DFT results

According to r2SCAN, InNbCN (P-6m2) has a volumetric mass density of 8.012 g cm⁻³, an average nearest-neighbour interatomic distance of 2.258 angstrom, a lattice constant a of 3.169 angstrom, a lattice parameter c of 11.14 angstrom and a ⟨d⟩ from the In site to its 6 NNs of 2.362 angstrom.
According to PET-MAD-S 1.6 (machine-learned potential), In$_3$Ga$_2$As$_3$Sb$_2$ (#119) has an elastic modulus C$_{44}$ of 35.97 GPa, a ν$_H$ of 0.279, an empirical-model Hv of 4.092 GPa, a v$_L$ (polycrystal) of 3.999 km/s, a polycrystalline transverse sound velocity of 2.213 km/s and a θ$_D$^el of 240.1 K.
At the GFN1-xTB (tight binding) level, GeSi$_4$C$_5$ (#8) (in the SnSi$_4$C$_5$ lattice) shows a calculated energy gap of 2.00 eV.
At the evGW@r2SCAN level, InB$_6$As$_7$ (#146) shows a calculated energy gap of 1.93 eV.
At the PET-OMat-S (machine-learned potential) level, Sc$_5$SiSeS$_3$ (#8) shows a cell volume per atom of 18.9 Å³ per atom.
At the PBEsol level, L10-ordered PtFe (-0.8% isotropic strain within the (001) plane) (remark: not the ground state) shows a cell volume per atom of 13.2 Å³ per atom. In the lab, unstrained PtFe (P4/mmm) shows a volume of 13.80 Å³/atom (diffraction).
At the PBEsol+DMFT level, Co3Au7 (C2/m) shows a largest long-lived d-shell local moment in the paramagnetic state of 1.834 μ_B and a largest unscreened (instantaneous) d-shell local moment of 1.938 μ_B.
At the r2SCAN+rVV10 level, Sc$_5$P$_4$S (#139) (at p = 6 GPa) shows a cell volume per atom of 17.5 Å³ per atom.
According to PBEsol, In$_7$P$_4$As$_3$ (#160) (R3m ordering, 43% unlike pairs) has an energy relative to the R3m ordering with 29% unlike pairs of 0.103 meV per atom.
At the PBEsol level, YCo (Cmcm) (-3% uniaxial strain along [100]) shows a cell volume per atom of 19.1 Å³ per atom.
According to r2SCAN-L, Zr4B3C (Pm-3m) has a density of states within about 0.2 eV of the Fermi energy of 0.501 states/eV per atom.
According to PET-MAD-S 1.6 (machine-learned potential), ZnTiBr$_6$ (#225) has a v$_L$ (polycrystal) of 3.799 km/s, a polycrystalline transverse sound velocity of 1.812 km/s and a θ$_D$^el of 188.8 K.
According to HSE06, Sc$_4$SiGe$_3$ (#8) has a density of states within about 0.2 eV of the Fermi energy of 0.392 states/eV per atom.
At the PBEsol level, Rh$_5$AgP (#123) shows a density of states within about 0.2 eV of the Fermi energy of 1.061 states/eV per atom.
According to PET-OMAD-S (machine-learned potential), fcc iridium (+3% (110) biaxial strain, out-of-plane dimension fixed) has a total energy per atom referenced to zero strain of 62.83 meV per atom and an average in-plane stress (σ$_{xx}$ + σ$_{yy}$)/2 (tensile > 0) of 22.58 GPa.
According to r2SCAN, PuOs2Ge2 (I4/mmm) has a density of states within about 0.2 eV of the Fermi energy of 0.747 states/eV per atom, a spin polarization ratio near the Fermi energy of 21.03 % and a highest spin magnetic moment among all atomic sites of 5.048 μ_B.
According to MACE-MPA-0 (machine-learned potential), Sc$_2$FeIr (#123) has a cell volume per atom of 16.2 Å³ per atom.
At the mBEEF level, VMo$_2$TaSe$_8$ (#156) shows a density of states within about 0.4 eV of the Fermi energy of 0.179 states/eV per atom, a spin polarization ratio near the Fermi energy of 4.61 % and a highest spin magnetic moment among all atomic sites of 1.319 μ_B.
According to PET-OMat-S (machine-learned potential), TiMoN2 (P63/mmc) (+1.5% shear strain between [1-100] and [0001]) has a total energy per atom referenced to zero strain of 1.403 meV per atom and a shear stress τ of 3.017 GPa.
According to PBEsol, Cd$_3$GeS$_3$Te (#38) (-3% isotropic strain within the (001) plane) has a cell volume per atom of 25.0 Å³ per atom.
According to HSE06, MnFe$_3$S$_4$ (#111) (in the MnFe$_3$Se$_4$ lattice) has a net spin moment of 0.12 Bohr magnetons per atom.
According to BLYP, Ge6Se5Te (C2/m) has a cell volume per atom of 27.6 Å³ per atom.
According to r2SCAN, Hg2Cd3Se3Te2 (Cm) (remark: doubtful: the gap is so narrow that the bands may be inverted) has a m$_h$* (harmonic average over directions) of 0.072 m₀.
According to r2SCAN, VWIn (P3m1) (on the lattice of VWAl) has a density of states within about 0.2 eV of the Fermi energy of 0.235 states/eV per atom and a Fermi-surface average of v$_F$ of 5.545 10⁵ m/s.